| Crystal | Space group | Case | Theory | Remark | Result | experiment |
|---|---|---|---|---|---|---|
| InAs | P63/mmc | - | BLYP | - | volume 26.6 Å³/atom | InAs (F-43m): volume = 27.79 Å³/atom (diffraction) |
| Sr2Se3 | P-1 | - | HSE | - | energy of formation -1.70 eV/atom | - |
| cubic Laves phase PuAl2 | - | - | LDA | not the ground state; doubtful: the average over energy may be far from the value at the Fermi level itself, and can even change the other way | density of states within about 0.2 eV of the Fermi level 1.962 states/eV per atom | - |
| MnGe3SSe3 | Cm | - | PBEsol+SOC | not the ground state | net moment 0.62 μB/atom | - |
| Cd4Sn3S7 | Imm2 | using the Pb4Sn3S7 cell parameters | r²SCAN | - | mean distance to the nearest neighbour 2.735 Å; mean distance from the Cd site to its 6 nearest neighbours 2.859 Å | - |
| C12H10CuN12 | P-1 | ε_biax = -1.5% in the (001) plane | HSE06+D3(BJ) | doubtful | mean electron mass 9.24 m_e | - |
| Cd2Mg6S5Te3 | P3m1 | - | HSE | - | mean electron mass 0.27 m_e | - |
| ScAuLiAl | F-43m | - | GGA-PBEsol | - | energy of formation -0.69 eV/atom | - |
| Y2SbO2 | I4/mmm | - | GGA-PBEsol | - | density of states within about 0.2 eV of the Fermi level 0.131 states/eV per atom | - |
| ZnNi3S4 | P-43m | - | r²SCAN | - | volume 16.6 Å³/atom | - |
| Nb2CSe2 | R-3m | initial structure: R-3m | HSE06+D3(BJ) | - | density of states within about 0.2 eV of the Fermi level 0.184 states/eV per atom; shear modulus (Hill average) 60.70 GPa; Young's modulus (Hill average) 148.7 GPa; energy relative to the P-3m1 structure 7.81 meV/atom; Poisson's ratio (Hill average) 0.225 | - |
| InGa3Al3As7 | R3m | - | HSE | - | computed smallest direct gap 1.191 eV; hole mass (harmonic mean over directions) 0.247 m_e | - |